Calculated properties

In the lab, unstrained RbBe2BO3F2 (R32) shows an optical gap of 8.18 eV (UV absorption edge). RbBe2BO3F2 [R32] (on the lattice of KBe2BO3F2) was studied in PBE, where its theoretical electronic band gap equals 6.26 eV.

Within GW (G₀W₀@PBE), tetragonal perovskite lead(II) titanate ((100)-plane biaxial strain: -1.5%) is found to have a theoretical minimum direct band gap of 3.805 eV.

hafnium(IV) silicate [P-3m1] (pressurized to 0.5 GPa) was studied in PBE, where its (V − V<sub>0</sub>)/V<sub>0</sub> equals -0.523 %.

In4 S1 Se1 Te2 [P3m1] was studied in PBE+D3(BJ), where its formation enthalpy equals -0.37 eV atom⁻¹.

Within EAM (force field), Al6 Ti1 W1 [P4/mmm] (remark: doubtful: it relaxed to a cell whose proportions differ from the given one's by over 8%) is found to have an elastic tensor component C<sub>44</sub> of 32.22 GPa, a Poisson's ratio (Hill) of 0.361, a longitudinal acoustic velocity (polycrystalline average) of 4.892 km/s, a polycrystalline shear wave velocity of 2.278 km/s and a θ<sub>D</sub>^el of 297.9 K.

Within PBEsol, Al1 Ga2 P3 [Cmc2<sub>1</sub>] ((100)-plane biaxial strain: +0.8%) is found to have a longest Ga–neighbour distance in the first coordination sphere of 2.379 angstrom and a relative change in the (100) interplanar spacing of -0.467 %.

In experiments on MnTe (NiAs type, P63/mmc), the ordered moment is 5 μB (for Mn). MnTe [Fm-3m] (spins ferromagnetic) was studied in TPSS, where its density of electronic states g(E) within roughly 0.4 eV on either side of the Fermi level equals 0.657 states/eV per atom, its spin polarisation near the Fermi level equals -30.30 % and its maximum atom-resolved spin moment equals 3.985 μ_B.

ordered ZnS<sub>0.5</sub>Se<sub>0.5</sub> [P3m1] (uniaxial strain ∥ [11-20]: -1%) was studied in PBE, where its mean strain normal to the load axis equals 0.278 %.